Computed values

PET-OMAD-S (machine-learned potential) gives LiMg2Pt in Fm-3m (-0.5% biaxial strain in the (001) plane) a mean atomic volume of 16.0 Å^3/atom. GGA-PBEsol gives the titanium molybdenum silicide Ti3Mo3Si5 in Cm (under 6 GPa) a mean atomic volume of 14.8 Å^3/atom. SevenNet-l3i5 (machine-learned potential) gives the barium titanium oxide BaTi3O6 in R32 a mean atomic volume of 12.1 Å^3/atom. DFT-LDA gives the copper magnesium oxide CuMgO2 in P-6m2 a mean atomic volume of 10.4 Å^3/atom. In experiments on Mo (Im-3m), the volume is 15.59 Å³/atom (diffraction). r2SCAN meta-GGA predicts that Mo in Fm-3m has a mean atomic volume of 15.9 Å^3/atom. GGA-PBEsol gives Sr2FeSeO6 in Fm-3m a mean atomic volume of 11.8 Å^3/atom. GGA-PBE gives the hafnium palladium hydride Hf2PdH2 in I4/mmm ((001) biaxial strain, ε = -1.5%) a mean atomic volume of 12.5 Å^3/atom. GGA-PBE predicts that the palladium nickel germanide PdNi3Ge4 in Pm (+3% uniaxial deformation along [010]) has a mean atomic volume of 14.6 Å^3/atom.